r2SCAN predicts that rock-salt NbC (Fm-3m) has an energy of cohesion of 7.66 eV per atom. In the lab, NbC (Fm-3m) shows a cohesive energy of 1570 kJ/mol (B1).
BLYP gives YCd4O(BO3)3 (Cm) an a-axis lattice constant of 8.113 angstrom, a cell length b of 16.182 angstrom, a lattice parameter c of 3.558 angstrom and a ∠(a, c) of 100.62 degrees.
revPBE predicts that Ce1 Co1 In5 (P4/mmm) has a spin contribution to the Ce magnetic moment of 0.76 Bohr magnetons and a spin contribution to the Co magnetic moment of 0.09 Bohr magnetons.
r²SCAN0 predicts that NaCl-type samarium monotelluride (4f states included as valence states) has a spin contribution to the Sm magnetic moment of 5.95 Bohr magnetons.
r²SCANh predicts that Ho-211 (BaHo2CuO5) (remark: 4f levels left out) has a computed smallest direct band-gap energy E_g,dir of 3.00 eV.
RPBE gives argutite (germanium oxide) a mean atomic volume of 10.0 A^3/atom. As measured, it has a volume of 9.26 Å³/atom (diffraction).
HSE06+D3 gives orthorhombic osmium diboride a formation enthalpy of -0.28 eV per atom.
revTPSS predicts that perovskite NaOsO3 has an a-axis lattice constant of 5.399 angstrom, a cell length b of 7.595 angstrom and a lattice parameter c of 5.348 angstrom. Measurements on NaOsO3 (Pnma) find a = 5.338, b = 5.383, c = 7.582 Å (orthorhombic perovskite, single crystal, Pbnm setting, single-crystal XRD, on the paper's own axes).
r²SCAN-L predicts that cadmium thiogallate (CdGa2S4) has a formation enthalpy of -0.81 eV per atom.
LDA gives zinc-blende InP (F-43m) a highest zone-center phonon frequency with LO-TO splitting of 337 1/cm and a zone-center LO phonon frequency of 337 1/cm. Experimentally, InP (F-43m) has a zone-centre LO phonon of 43 meV (zincblende).
LAK predicts that barium ferrite (BaFe12O19) (P63/mmc) has a formation enthalpy of -1.95 eV per atom.
r²SCAN+U+rVV10 predicts that ferric oxychloride (FeOCl) (Pmmn) has an a-axis lattice constant of 3.297 angstrom, a cell length b of 3.779 angstrom and a lattice parameter c of 7.900 angstrom. In experiments on FeOCl (Pmmn), a = 3.79 Å (on the paper's own axes).